DFT results

DFT (r2SCAN) predicts that RbTi3N4 (R-3m) has a modulus of elasticity in shear of 112 GPa and a Young's modulus (Y) of 279 GPa.

DFT (PBEsol) gives La6AgSb5 (C2/m) (compare: mixture) a GGA-PBEsol bandgap Eg of 0.00 eV.

hybrid DFT (HSE06) gives Be2V2O7 (P-1) a calculated band gap of 3.37 eV.

DFT (r2SCAN) predicts that the (311) surface of Au2TiAl (Fm-3m) has an E_vac − EF of 4.25 eV.

DFT (r2SCAN) predicts that Mg3BeGa8Te16 (P-4) has a ΔEf of -0.55 eV per atom.

DFT (r2SCAN) predicts that InNbO3 (R-3) has a ΔEf of -2.29 eV per atom.

r2SCAN+rVV10 predicts that MgHgIn4Se8 (F-43m) has a B0 of 62 GPa.

r2SCAN+rVV10 predicts that BaCuN (P42/mmc) has an average volume per atom of 19.2 Å³ per atom. When BaCuN (C2/c) is measured, the volume is 20.67 Å³/atom (diffraction).